Within PBE+U, Eu4OI6 (P63mc) is found to have an a-axis lattice constant of 10.57 Å and a c of 8.146 Å. Experiment gives it a = 10.403 Å (single crystal, 293 K, single-crystal X-ray diffraction).

Within DFT-PBE, MnB$_{8}$C$_{6}$ (Imma, #74) is found to have an a-axis lattice constant of 5.927 Å, a lattice parameter b of 9.478 Å and a c of 7.472 Å.

Within DFT-PBEsol, a sheet of MnTiCl6 is found to have an a-axis lattice constant of 6.157 Å, a mean nearest-neighbour distance of 2.361 Å, a thickness between the outermost atoms of 2.732 Å, a shortest Ti–neighbor distance in the first coordination shell of 2.347 Å and a maximum first-shell bond length around titanium of 2.347 Å.

tricalcium tungstate (P2$_{1}$/c, #14) ((001) biaxial strain, ε = -0.8%) was studied in DFT-PBE, where its a-axis lattice constant equals 5.537 Å, its lattice parameter b equals 5.818 Å, its c equals 9.845 Å, its mass per unit volume equals 5.069 g/cm3, its mean nearest-neighbour distance equals 2.051 Å and its shortest O–neighbor distance in the first coordination shell equals 1.930 Å. In experiments on Ca3WO6 (P21/c), a = 5.54, b = 5.79 Å (powder XRD, on the paper's own axes).